Calculated properties

| Crystal | Space group | Case | Method | Result | lab value |
|---|---|---|---|---|---|
| Be15Al4O21 | P31m | - | r2SCAN | shear modulus of elasticity 156 GPa; Young's modulus 377 GPa | - |
| monoclinic Ge<sub>3</sub>As<sub>2</sub>P | C2/m | - | r²SCAN+rVV10 | ρ 4.83 g/cm^3; E<sub>hull</sub> (compound itself excluded from the hull) 0 meV atom⁻¹; cohesive energy of the solid 3.69 eV/atom | - |
| orthorhombic GaAl<sub>2</sub>Sb<sub>3</sub> (gallium aluminum antimonide) | Pmn2<sub>1</sub> | - | r²SCAN+rVV10 | shear modulus of elasticity 33 GPa; Young's modulus 83 GPa | - |
| rhombohedral cadmium selenogallate (CdGa<sub>2</sub>Se<sub>4</sub>) | R3 | - | r²SCAN with spin-orbit coupling | linear spin-splitting coefficient at the conduction band minimum (r2SCAN) 0.04 eV Å; Rashba contribution to the spin texture at the conduction band edge (r2SCAN) 0.00 %; valley splitting at the valence band maximum (r2SCAN) 0.000 meV | - |
| skutterudite iridium triantimonide | - | - | r²SCAN+rVV10 | E<sub>f</sub> -0.39 eV/atom | formation enthalpy = -182 kJ/mol, or -0.4716 eV/atom (powder, high-temperature direct synthesis calorimetry) |
| AgMgAlS3 | C2221 | - | HSE06 | volume 22.0 Å³/atom | - |
| orthorhombic Sc<sub>4</sub>TeS<sub>2</sub> | Cmcm | - | r2SCAN | elongation of the Wulff shape 1.17; flatness of the equilibrium crystal habit 1.06; dominant facet family's share of the equilibrium crystal shape (ECS) area 57 %; mean specific surface energy of the Wulff polyhedron 0.79 J/m^2; formation energy of a 5 nm nanoparticle -1.449 eV/atom; Wadell sphericity of the Wulff polyhedron 0.88 | - |
| rhombohedral Ca<sub>3</sub>Sc<sub>8</sub>Ga<sub>3</sub>S<sub>16</sub> (calcium scandium gallium sulfide) | R-3m | - | r²SCAN+rVV10 | bulk modulus B<sub>0</sub> 54 GPa | - |
| tetragonal FeAlCrO<sub>4</sub> (iron aluminum chromium oxide) | P4<sub>1</sub>22 | - | r2SCAN | total magnetic moment per atom 0.00 μB/atom | - |
| GdBi₇MnGe₇Te₂₀ | Cm | (0 1 0) slab | r²SCAN+rVV10 | surface energy 0.49 J/m^2 | - |
| monoclinic Li<sub>4</sub>NiSn<sub>4</sub>O<sub>12</sub> (lithium nickel tin oxide) | P2<sub>1</sub> | - | r2SCAN | bulk modulus B<sub>0</sub> 106 GPa | - |
| monoclinic Ba<sub>6</sub>Mg<sub>19</sub>In<sub>4</sub> intermetallic | C2/m | - | r2SCAN | E<sub>f</sub> -0.21 eV/atom | - |
| orthorhombic ordered In<sub>0.5</sub>Ga<sub>0.5</sub>I<sub>2</sub> | Pnna | (0 0 1) surface plane | r²SCAN+rVV10 | ionization energy 6.14 eV | - |
| triclinic Hf<sub>15</sub>LaSr<sub>16</sub>O<sub>47</sub>F | P1 | - | r²SCAN0 | computed VBM–CBM gap 6.79 eV | - |
| orthorhombic Al<sub>5</sub>Ge (aluminum germanide) | Cmmm | - | r2SCAN | E<sub>f</sub> 0.10 eV/atom | - |
| trigonal Ca<sub>2</sub>Zr<sub>3</sub>Ta<sub>4</sub>C<sub>8</sub> (calcium zirconium tantalum carbide) | P-3m1 | (0001) surface plane | r2SCAN | surface energy 0.67 J/m^2 | - |
| cubic Y<sub>2</sub>RuIr intermetallic | Fm-3m | - | r2SCAN | ρ 9.94 g/cm^3; E<sub>hull</sub> (compound itself excluded from the hull) 31 meV atom⁻¹; cohesive energy of the solid 6.03 eV/atom; density of states at the Fermi level 0.45 per eV per atom | - |
| FeO2 | P42/mnm | - | r2SCAN | ρ 4.94 g/cm^3; E<sub>hull</sub> (compound itself excluded from the hull) -11 meV atom⁻¹; cohesive energy of the solid 4.87 eV/atom | - |
| orthorhombic Zr<sub>3</sub>Al<sub>2</sub>Si (zirconium aluminum silicide) | Fddd | - | r2SCAN | E<sub>f</sub> -0.68 eV/atom | - |
| triclinic iron(II) pyrophosphate (Fe<sub>2</sub>P<sub>2</sub>O<sub>7</sub>) | P-1 | - | r²SCAN+U | bulk modulus B<sub>0</sub> 110 GPa | - |
| KLa3PdPtTe3 | P-3m1 | - | r²SCAN+rVV10 | E<sub>f</sub> -1.47 eV/atom | - |
| orthorhombic Zr<sub>3</sub>Co<sub>4</sub>Si<sub>4</sub> (zirconium cobalt silicide) | Immm | - | LDA | volume 13.4 Å³/atom | - |
| L21 InCu<sub>2</sub>Y | - | - | r2SCAN | E<sub>f</sub> -0.36 eV/atom | - |
| KNb3O8 | Cmcm | - | r2SCAN | total magnetic moment per atom 0.00 μB/atom | - |